First-principles data

- wurtzite GaAs (space group P63mc): GW (G0W0@PBE) calculated bandgap 1.18 eV; vs observed: GaAs (F-43m): band gap 1.42 eV (300 K)
- trigonal MoSSe (space group P3m1), +1.5% isotropic strain within the (0001) plane: PBE+rVV10L calculated bandgap 0.44 eV; vs observed: MoSSe (P3m1): optical gap 1.78 eV (film, 1 layer, 0 K, photoluminescence of the neutral exciton)
- cubic LiRuSc2 (space group Fm-3m): DFT-LDA (remark: without LO-TO splitting) highest Γ-point phonon frequency 410 cm^-1
- Sn3PtS6Se2 (space group Cm): HSE06@PBE calculated bandgap 1.34 eV
- monoclinic SnMgSiGeN4 (space group Cm): r2SCAN meta-GGA cell parameter a 8.781 angstrom, unit cell dimension b 5.490 angstrom, length of lattice vector c 5.017 angstrom, calculated density 4.921 g/cc, average nearest-neighbor distance 1.846 angstrom, lattice parameter β (conventional cell) 123.2 degrees
- TiTaN2 (space group P-6m2), at 2 GPa: DFT (PBE) calculated bandgap 0.00 eV
- tetragonal NbW4GeSi9 (space group I4mm): vdW-DF-cx mean density of states in a window of roughly ±0.4 eV centred on EF 0.201 states/eV per atom
- orthorhombic TaWO4 (space group Cmmm): r2SCAN meta-GGA (remark: without LO-TO splitting) highest Γ-point phonon frequency 700 cm^-1
- tetragonal Ni4AgCuSn2 (space group P4/mmm): PET-OMat-S (machine-learned potential) elastic constant C44 82.96 GPa, Poisson's ratio (Voigt–Reuss–Hill average) 0.404, polycrystalline P-wave velocity 4.344 km s⁻¹, transverse wave speed cT in a polycrystalline solid 1.748 km s⁻¹, Debye temperature from elastic wave velocities 244.4 K
- SnGe3Si2N8 (space group Imm2), -2% biaxial strain in the (001) plane: DFT (PBEsol) largest Si–ligand distance in the first coordination shell 1.963 angstrom, lattice strain Δd/d0 of the (001) planes 1.969 %
- Ti3Sn (space group Pm-3m), -1.5% uniaxial strain along [001]: DFT (PBE) volume per atom 18.0 Å³ per atom
- monoclinic Ag2Cu3NiSn2 (space group Pm), -1.2% isotropic strain within the (001) plane: AM05 mean density of states in a window of roughly ±0.2 eV centred on EF 0.336 states/eV per atom
- SbRuFe2O6 (space group R3): DFT (PBE) mean density of states in a window of roughly ±0.2 eV centred on EF 0.542 states/eV per atom, DOS spin polarization near EF -58.28 %, highest spin moment of any atom 3.433 μ_B
- RbGeBrI2 (space group Cm), +3.6% uniaxial strain along [001]: PBE+D3(BJ) hole effective mass (harmonic mean over directions) 0.163 m_0
- rhombohedral Eu2Mn15Ga2C3 (space group R-3m): PBE+U highest spin moment of any atom 6.620 μ_B
- triclinic ordered In0.25Al0.5Ga0.25As0.75Sb0.25 (space group P1): SevenNet-l3i5 (machine-learned potential) formation energy from the elements -0.31 eV per atom